First-principles data

compound, space group, system, experimental value, method, remark, result
NiPtAu2, "P-6m2, No. 187", -, -, LDA (VWN), -, total magnetic moment per atom 0.09 μ_B/atom
Pb4Al2TaNbO12, "I4/mmm, No. 139", -, -, r2SCAN+rVV10, -, elastic constant C13 124.8 GPa; elastic constant C33 310.1 GPa; elastic constant C44 117.8 GPa
GeSi11, R3, -, -, DFT (LDA), doubtful: the gap is so narrow that the bands may be inverted, conduction-band effective mass 0.27 m₀
cubic PbZrO3, Pm-3m, -, -, DFT-PBEsol, -, theoretical bandgap 2.34 eV
pyrite-type palladium disulfide, "Pa-3, No. 205", -, PdS2 (Pbca): volume 18.99 Å³/atom (diffraction), PET-OMat-S (machine-learned potential), -, mean atomic volume 17.6 Å³ per atom
TiN (titanium(III) nitride), -, -, volume 9.51 Å³/atom (diffraction), DFT-r2SCAN, -, mean atomic volume 9.5 Å³ per atom
Rb5Sr2As3, "I4/mmm, No. 139", -, -, MACE-MPA-0 (machine-learned potential), -, E_form -0.53 eV atom⁻¹
Ta2Nb2Si3Ge, "Pm, No. 6", ε_biax = -0.75% in the (001) plane, -, WC, -, theoretical bandgap 0.00 eV
ScTaNi2Ga2, Pmc21, -, -, MACE-MPA-0 (machine-learned potential), -, lowest Γ-point phonon frequency excluding acoustic modes (imaginary reported as negative) 44.23 cm^-1
CuSn2ZnO4, "P4mm, No. 99", at a pressure of 4 GPa, -, r2SCAN+rVV10, -, a-axis length 3.767 angstrom; c-axis lattice parameter 7.410 angstrom; density ρ 6.798 g cm⁻³; mean NN distance 2.019 angstrom; shortest O–X distance (X in the first shell) 1.916 angstrom; maximum first-shell O–neighbour separation r_max 2.164 angstrom
Na4IrO4, "I4/m, No. 87", -, -, PW91, -, total magnetic moment per atom 0.33 μ_B/atom
Ga4Te3Se, P3m1, +1.5% biaxial strain in the (0001) plane, -, HSE06@PBE, -, theoretical bandgap 0.22 eV